First-principles data

hexagonal MoVTe4 (P-6m2, No. 187) (-4.5% uniaxial strain along [1-100], other dimensions held) was studied in r2SCAN+rVV10, where its maximum site-projected spin moment equals 1.187 Bohr magnetons, its E(ε) − E(0) equals 20.02 meV per atom and its tension-positive uniaxial stress equals -5.721 GPa.
trigonal VZrPtS6 (P3m1, No. 156) (on the lattice of HfZrPtS6) was studied in HSEsol, where its maximum site-projected spin moment equals 1.294 Bohr magnetons.
Within TM, BaV2F6 (P-31m) (remark: not the ground state) is found to have a maximum site-projected spin moment of 2.665 Bohr magnetons.
monoclinic Sr2RuHgO6 (C2/m, No. 12) was studied in HSE06, where its maximum site-projected spin moment equals 1.192 Bohr magnetons.
Within mBEEF, Ca2ScRuO6 (Fm-3m) (remark: not the ground state) is found to have a maximum site-projected spin moment of 2.060 Bohr magnetons.
Within HSE06, tetragonal VZrTaO6 (P42nm, No. 102) (on the lattice of VRuTaO6) is found to have a maximum site-projected spin moment of 1.582 Bohr magnetons.
Within HSE06, tetragonal LiMnBr4 (I-4, No. 82) is found to have a maximum site-projected spin moment of 3.956 Bohr magnetons.
monoclinic SrTiF5 (C2/c, No. 15) was studied in r2SCAN+D3(BJ), where its maximum site-projected spin moment equals 0.757 Bohr magnetons.
Within PBEsol+U, tetragonal PbNi2Sn2O7 (I4/mmm, No. 139) (on the lattice of BaNi2Sn2O7) is found to have a maximum site-projected spin moment of 1.807 Bohr magnetons.
PbRuTeO6 (P312) (-2% biaxial strain in the (0001) plane) was studied in HSE06, where its maximum site-projected spin moment equals 1.300 Bohr magnetons, its E(ε) − E(0) equals 10.72 meV per atom and its avg. in-plane stress (+ = tension) equals -6.059 GPa.
Within MS-B86bl, CuGeF6 (P-1) is found to have a maximum site-projected spin moment of 0.808 Bohr magnetons.
Within rMGGAC, trigonal Hg5MnSe2Te4 (P3m1, No. 156) (remark: not the ground state) is found to have a maximum site-projected spin moment of 4.474 Bohr magnetons.
Within rVV10+U, tetragonal MnGa2S4 (I-4, No. 82) (+3% biaxial strain in the (001) plane, other dimensions held) is found to have a maximum site-projected spin moment of 4.544 Bohr magnetons.
wolframite-type NiMoO4 (P2/c, No. 13) (+2% biaxial strain in the (010) plane) was studied in r2SCAN (remark: not the ground state), where its maximum site-projected spin moment equals 1.659 Bohr magnetons, its E(ε) − E(0) equals 7.324 meV per atom and its avg. in-plane stress (+ = tension) equals 5.477 GPa. Experimentally, unstrained NiMoO4 (C2/m) has an ordered moment of 1.62 μB (for Ni, 1.5 K, neutron powder diffraction).
monoclinic Ba2Er2O5 (C2/m, No. 12) (+2.25% biaxial strain in the (010) plane) was studied in mBEEF, where its maximum site-projected spin moment equals 2.777 Bohr magnetons.
1T-VS2 (P-3m1, No. 164) (+2.25% shear strain between [11-20] and [0001]) was studied in HSE06+D3(BJ), where its maximum site-projected spin moment equals 1.137 Bohr magnetons, its E(ε) − E(0) equals 0.824 meV per atom and its σ_shear equals 0.709 GPa.